Formula; Space group; Case; lab value; Method; Mean atomic volume [Å³ per atom]
Pd2CuAl; P4/mmm, tetragonal; -; -; GGA-PBEsol; 13.4
Ni2In3; P-3m1, trigonal; under uniaxial strain of -1.5% in the [11-20] direction; unstrained Ni2In3 (P-3m1): volume 17.65 Å³/atom (diffraction); GGA-PBEsol; 17.2
barium aluminum niobate (Ba2AlNbO6); Fm-3m, cubic; (111) plane strained biaxially by +1%; -; HSE; 12.7
MnCo2Al; P4_2/mmc, tetragonal; -; -; r²SCAN; 11.4